revPBE predicts that Na4CdTl3 (P-4m2) ((100) in-plane biaxial strain of -3%) has a N(E) within ~0.2 eV of EF of 0.288 states/eV per atom, an energy relative to the unstrained structure of 6.703 meV per atom and a mean in-plane stress σ∥ (positive = tensile) of -1.374 GPa.
rev-vdW-DF2 gives NiO (P4/nmm) a N(E) within ~0.2 eV of EF of 0.824 states/eV per atom, an avg. Fermi velocity vF of 2.008 10⁵ m/s, a spin polarisation near the Fermi level of -7.50 % and a highest spin moment of any atom of 0.065 Bohr magnetons. Experimentally, NiO (rhombohedrally distorted rocksalt, antiferromagnetic, Fm-3m) has an ordered moment of 1.9 μB (for Ni, 7.7 K, neutron powder diffraction).